Calculated properties

[LAK] CGeNbSn (P3m1): density of states within about 0.2 eV of the Fermi level = 0.603 states/eV per atom, mean Fermi velocity = 3.982 10⁵ m/s
[DFT-PBEsol] CrN3NbZr (Imm2): density of states within about 0.2 eV of the Fermi level = 0.456 states/eV per atom, spin polarisation near the Fermi level = 6.53 %, largest spin moment on one atom = 2.285 μB
[DFT (LDA)] GeSiTaTi (Cm): density of states within about 0.2 eV of the Fermi level = 0.508 states/eV per atom, mean Fermi velocity = 4.346 10⁵ m/s
[DFT-PBE] SbSe3 (P4/mmm), sheared by +3.6% between the [001] and [100] axes: density of states within about 0.2 eV of the Fermi level = 0.560 states/eV per atom
[DFT-PBEsol] Nb2Ru3Ta (P4/mmm): density of states within about 0.2 eV of the Fermi level = 1.026 states/eV per atom
[MS2] zinc-blende hafnium nitride: density of states within about 0.2 eV of the Fermi level = 0.314 states/eV per atom, mean Fermi velocity = 7.634 10⁵ m/s, energy relative to the rocksalt structure = 332.3 meV/atom
[DFT (LDA)] FeB-type titanium monosilicide, -3% strain along [100], no Poisson relaxation: density of states within about 0.2 eV of the Fermi level = 0.284 states/eV per atom, energy relative to the unstrained cell = 10.60 meV/atom, uniaxial stress, positive in tension = -7.913 GPa
[WC] cubic zirconium trialuminide: density of states within about 0.2 eV of the Fermi level = 0.441 states/eV per atom, mean Fermi velocity = 7.490 10⁵ m/s
[PW91] Ge2Pd2Sr (I4/mmm), same cell size and shape as SrNi2Ge2: density of states within about 0.2 eV of the Fermi level = 0.585 states/eV per atom
[DFT-PBE] PdS4Se2Ta2, two-dimensional structure, both in-plane lattice constants changed by +1%: density of states within about 0.2 eV of the Fermi level = 0.135 states/eV per atom, energy relative to the unstrained cell = 2.055 meV/atom, mean in-plane stress, positive in tension = 1.107 N/m
[optB88-vdW] strontium subnitride (R-3m), same cell size and shape as Ca2N: density of states within about 0.2 eV of the Fermi level = 0.383 states/eV per atom, mean Fermi velocity = 3.959 10⁵ m/s
[PBE+D3(BJ)] NiPtTe2 (R3m), +1% equibiaxial strain in (0001), other strain components zero: density of states within about 0.2 eV of the Fermi level = 0.525 states/eV per atom, mean Fermi velocity = 6.848 10⁵ m/s, energy relative to the unstrained cell = 2.718 meV/atom, mean in-plane stress, positive in tension = 2.104 GPa
[optB88-vdW] Pd2Au (Cmcm): density of states within about 0.2 eV of the Fermi level = 1.239 states/eV per atom
[rev-vdW-DF2] ScGe2InTe5 (P3m1), at 1 GPa: density of states within about 0.2 eV of the Fermi level = 0.428 states/eV per atom
[DFT-r2SCAN] body-centered cubic tantalum, under 5 GPa: density of states within about 0.2 eV of the Fermi level = 1.224 states/eV per atom, mean Fermi velocity = 6.360 10⁵ m/s, Drude plasma energy (mean over directions) = 9.097 eV, resistivity times mean free path, ρλ (mean over directions) = 4.223 10⁻¹⁶ Ω m² [experiment: Ta (Im-3m) at ambient pressure: plasma energy = 7.2 eV (295 K, Drude fit)]
[DFT-PBEsol] CuTiZr (I4mm): density of states within about 0.2 eV of the Fermi level = 0.597 states/eV per atom, mean Fermi velocity = 3.512 10⁵ m/s
[DFT-r2SCAN] κ-AlCFe3 (Pm-3m), -0.75% (110) biaxial strain: density of states within about 0.2 eV of the Fermi level = 0.679 states/eV per atom, spin polarisation near the Fermi level = 25.48 %, largest spin moment on one atom = 1.670 μB
[DFT-r2SCAN] CsN2 (I4/mmm), on the lattice of CsO2: density of states within about 0.2 eV of the Fermi level = 0.588 states/eV per atom, mean Fermi velocity = 4.075 10⁵ m/s
[SCAN] GeSiW (I4mm), +3% equibiaxial strain in (001), other strain components zero: density of states within about 0.2 eV of the Fermi level = 0.102 states/eV per atom
[DFT-r2SCAN] Fe3Co2Pt (Cmmm): density of states within about 0.2 eV of the Fermi level = 0.675 states/eV per atom, spin polarisation near the Fermi level = -59.05 %, largest spin moment on one atom = 3.129 μB
[WC] CInMn3 (Pm-3m), same cell size and shape as Ti3InC: density of states within about 0.2 eV of the Fermi level = 0.720 states/eV per atom, spin polarisation near the Fermi level = -39.36 %, largest spin moment on one atom = 2.987 μB
[DFT-PBEsol] AgCuPdSn (Pmm2), same cell size and shape as AgCuNiSn: density of states within about 0.2 eV of the Fermi level = 0.302 states/eV per atom
[rev-vdW-DF2] cobalt monogermanide (R-3m), +1% (11-20) biaxial strain: density of states within about 0.2 eV of the Fermi level = 0.848 states/eV per atom, mean Fermi velocity = 3.425 10⁵ m/s, spin polarisation near the Fermi level = -19.42 %, largest spin moment on one atom = 0.266 μB
[DFT-r2SCAN] Pt2Sn3 (P6_3/mmc): density of states within about 0.2 eV of the Fermi level = 0.296 states/eV per atom
[DFT-PBEsol] ZrTi3Si3Ge (Pm), -4.5% biaxial strain in the (001) plane: density of states within about 0.2 eV of the Fermi level = 0.400 states/eV per atom, energy relative to the unstrained cell = 55.27 meV/atom, mean in-plane stress, positive in tension = -13.02 GPa
[revPBE] CeZn5 (P6/mmm) (remark: doubtful): density of states within about 0.2 eV of the Fermi level = 1.093 states/eV per atom, spin polarisation near the Fermi level = 57.39 %
[DFT-r2SCAN] A7 antimony, +2.25% (0001) biaxial strain (remark: doubtful): density of states within about 0.2 eV of the Fermi level = 0.054 states/eV per atom
[DFT-PBEsol] V2C (P-3m1): density of states within about 0.2 eV of the Fermi level = 0.525 states/eV per atom, mean Fermi velocity = 1.978 10⁵ m/s
[optB88-vdW] FePd3 (Pm-3m), same cell size and shape as Ni3Fe: density of states within about 0.2 eV of the Fermi level = 0.915 states/eV per atom, mean Fermi velocity = 3.044 10⁵ m/s, spin polarisation near the Fermi level = -52.87 %, largest spin moment on one atom = 2.937 μB [experiment: unstrained FePd3 (ordered AuCu3 type, Pm-3m): ordered moment = 2.73 μB (for Fe)]
[DFT (LDA)] Al2CoIr (P4/mmm), under uniaxial strain of +0.8% in the [100] direction: density of states within about 0.2 eV of the Fermi level = 0.372 states/eV per atom, mean Fermi velocity = 3.482 10⁵ m/s, largest spin moment on one atom = 0.001 μB
[WC] In2CO (R3m): density of states within about 0.2 eV of the Fermi level = 0.211 states/eV per atom
[TPSS] AsBrHg2 (P3m1): density of states within about 0.2 eV of the Fermi level = 0.274 states/eV per atom, mean Fermi velocity = 6.863 10⁵ m/s